Calculated properties

[SCAN] rhombohedral Ge1 Sc2 Te1 [R-3m]: volume = 23.3 Å³ per atom
[HSE] orthorhombic Ag1 O2 Y2 [Fmmm]: volume = 18.3 Å³ per atom
[GGA-PBEsol] Mg2HfO4 [C2/m], -0.75% biaxial strain in the (100) plane: volume = 12.6 Å³ per atom
[HSE] tetragonal Al1 Ti2 [I4/mcm]: volume = 16.9 Å³ per atom
[GGA-PBEsol] cubic Ag1 Au1 Mg1 Ti1 [F-43m]: volume = 16.8 Å³ per atom
[SevenNet-l3i5 (machine-learned potential)] orthorhombic Ge1 O2 Si1 Sr6 [Imm2], at 2 GPa: volume = 25.0 Å³ per atom
[vdW-DF-C09] L12 VIr3: volume = 13.7 Å³ per atom; vs measured: volume = 13.85 Å³/atom (diffraction)
[r²SCAN+D3(BJ)] orthorhombic CuGeO3 [Pmma], -1% biaxial strain in the (001) plane (remark: not the ground state): volume = 11.6 Å³ per atom; vs measured: unstrained CuGeO3 (Pmma): volume = 11.98 Å³/atom (diffraction)
[PET-OMat-S (machine-learned potential)] triclinic Cs1 S3 Si1 [P-1], +1.5% uniaxial deformation along [100]: volume = 29.5 Å³ per atom
[MACE-MPA-0+D3(BJ) (machine-learned potential)] triclinic S3 Se3 Ti1 Zr2 [P1]: volume = 22.3 Å³ per atom
[r²SCAN+D4] rhombohedral Al1 B2 Ba1 Ga1 O7 [R3], +2.4% uniaxial deformation along [11-20]: volume = 15.0 Å³ per atom
[GGA-PBEsol] monoclinic Ag3 Au3 F2 H4 [Cm]: volume = 13.3 Å³ per atom
[GGA-PBEsol] orthorhombic Hf2 N4 Ti1 V1 Zr4 [Imm2]: volume = 14.4 Å³ per atom
[DFT-LDA] Au2InGaTe4 [I-42m]: volume = 30.3 Å³ per atom
[HSE] LiCu6In [P-6m2]: volume = 13.4 Å³ per atom
[PET-MAD-S 1.6 (machine-learned potential)] tetragonal strontium molybdate(VI), ε_biax = +1.5% in the (100) plane: volume = 14.8 Å³ per atom; vs measured: unstrained SrMoO4 (I41/a): volume = 14.71 Å³/atom (diffraction)
[GGA-PBEsol] tetragonal Ag1 Au1 In1 Pd1 [P42/mmc]: volume = 16.9 Å³ per atom
[HSE] rhombohedral Al1 N7 Sc5 Y1 [R3m]: volume = 11.3 Å³ per atom
[optPBE-vdW] rhombohedral F3 Lu3 S1 Se2 [R32]: volume = 17.4 Å³ per atom
[SOGGA] trigonal Be4 Hg2 S3 Se3 [P3m1]: volume = 18.8 Å³ per atom
[WC] cubic P1 Sc4 Se3 [Pm-3m], ε_biax = +1% in the (111) plane: volume = 19.4 Å³ per atom
[HSE] tetragonal Al1 Ca3 N3 [P4/mmm], +1% uniaxial deformation along [001]: volume = 16.4 Å³ per atom
[GGA-PBEsol] tetragonal Co1 Dy1 Si3 [I4mm]: volume = 15.1 Å³ per atom
[GGA-PBEsol] rhombohedral Ge3 N8 Pb1 Si2 [R3m]: volume = 10.2 Å³ per atom
[PET-OMat-S (machine-learned potential)] cubic Ni4 Sn1 Zr1 [F-43m], at 2.5 GPa: volume = 13.6 Å³ per atom
[GGA-PBEsol] orthorhombic Ir1 Mo1 Ni1 W1 [Pmmm]: volume = 13.8 Å³ per atom
[HSE] orthorhombic Cu1 Ir2 Y2 [Immm]: volume = 19.5 Å³ per atom
[r²SCAN] trigonal Hg2 Mg3 Se6 Zn1 [P3m1]: volume = 26.8 Å³ per atom
[DFT-LDA] rhombohedral Al1 As1 Cd1 Se1 [R3m]: volume = 24.4 Å³ per atom
[AM05] trigonal F6 Li1 Tl1 Zr1 [P312]: volume = 17.6 Å³ per atom
[r²SCAN] Sr2SnTe3Se [Ama2]: volume = 36.2 Å³ per atom
[r²SCAN] rhombohedral As3 Ga5 P1 Sb1 [R3m]: volume = 23.4 Å³ per atom